Computed values

H2 La1 Ni1 Sn1 (11-20) in P63/mmc, hexagonal, 8.9 Å film by r2SCAN meta-GGA → work function 3.94 eV
TiAl2, (001) film, about 12 Å thick, with Ge for the outermost Al by DFT-LDA → density of states within about 0.2 eV of the Fermi level 0.525 states/eV per atom
ordered Ge1.5Si1.5N4 in P-6, hexagonal by DFT (PBE) → calculated widest gap near the Fermi level 3.001 eV, calculated gap between filled and empty levels 3.001 eV
Ba1 Cu1 P1 in P63/mmc, hexagonal by DFT (PBE) → lattice constant a 4.208 Å, lattice constant c 9.243 Å, density 5.433 g/cm³, mean distance to the nearest neighbour 2.737 Å, shortest distance between two atoms 2.429 Å [measured: a = 4.239 Å (X-ray diffraction)]
tetragonal WSi2 by DFT (PBE) → density of states within about 0.4 eV of the Fermi level 0.136 states/eV per atom
Hf1 Pt1 Si1 in Pnma, orthorhombic by DFT (PBE) → lattice constant a 6.588 Å, lattice constant b 3.908 Å, lattice constant c 7.567 Å, density 13.70 g/cm³, mean distance to the nearest neighbour 2.568 Å, shortest distance between two atoms 2.479 Å [measured: a = 6.549, b = 3.883, c = 7.506 Å (diffraction, on the paper's own axes)]
Te2 W1, I replacing Te (ITe) in a sheet, 1 in 24 by DFT (PBEsol) → lattice constant a 3.479 Å, height between the outermost atoms 3.798 Å, change in area per atom -0.522 %
trigonal Te, neutral interstitial Te (Te_i), 27-atom cell, from the pure elements by PET-OMAD-S (machine-learned potential) (remark: doubtful: it includes the strain energy of another functional's geometry) → formation energy 2.09 eV
AgLiS in Cmcm, (100) surface, 6.8 Å film by DFT-LDA → surface energy 0.45 J/m²
Mg3HgSTe3 in P3m1, (11-20) surface, 8.9 Å film by PW91 → calculated smallest direct gap 2.023 eV
N3 Ti2 Zr1 (110) in I4/mmm, tetragonal, 6.6 Å film by DFT-LDA → calculated band gap 0.00 eV
orthorhombic As, nanosheet, 2 layers by DFT-LDA → density of states within about 0.2 eV of the Fermi level 0.097 states/eV per atom
ordered HfS1.2Se0.8 in P3m1, trigonal by DFT-LDA → calculated gap between filled and empty levels 0.040 eV
Al2 Cd1 Hf1 O6 (11-20) in P-3m1, trigonal, 6.8 Å film by DFT (PBE) → surface energy 0.70 J/m²
ordered PbSe0.6Te0.4 (100) in C2/m, monoclinic, 12.9 Å film by HSE06 hybrid DFT → calculated band gap 1.10 eV
antifluorite Rb2S (111) in Fm-3m, cubic, 4.5 Å film by PBE+D4 → ionization potential 2.82 eV
B1 Hf1 Ru1 in P-62m, hexagonal by DFT (PBEsol) → formation energy -0.79 eV per atom
ordered Sr0.5Ca0.5F2 (101) in P4/mmm, tetragonal, 12.9 Å film by PBE+D3(BJ) → ionization potential 7.83 eV
Li1 Na2 Sn1 (10-10) in P63/mmc, hexagonal, 4.3 Å film by DFT-LDA → work function 2.41 eV
Cd1 Cl1 S2 Sb1 (001) in Pnma, orthorhombic, 6.4 Å film by DFT (PBE) → mean distance to the nearest neighbour 2.490 Å, distance between the film's outermost nuclei 5.029 Å, shortest distance between two atoms 2.339 Å
Pd3PtGe4 in Pm by r²SCAN+rVV10 → density of states within about 0.4 eV of the Fermi level 0.251 states/eV per atom
Ag1 Al12 Au3 in Im-3m, cubic by WC → density of states within about 0.4 eV of the Fermi level 0.409 states/eV per atom
Rh in Fm-3m, (111) surface, 15.3 Å film by SevenNet-l3i5 (machine-learned potential) → surface energy 1.56 J/m²
ordered Sn0.5Si0.5O2 (100) in Pmn21, orthorhombic, 5.9 Å film by PBE+D3(BJ) → ionization potential 7.28 eV